Formula, Symmetry, Functional, Result, observed
MgGeO3, R32, mBJ, theoretical energy gap 4.98 eV, "MgGeO3 (Pbca): optical gap = 5.68 eV (polycrystal, 295 K, diffuse reflectance)"
YSH, P-6m2, AM05, atomic volume 14.6 Å^3/atom, -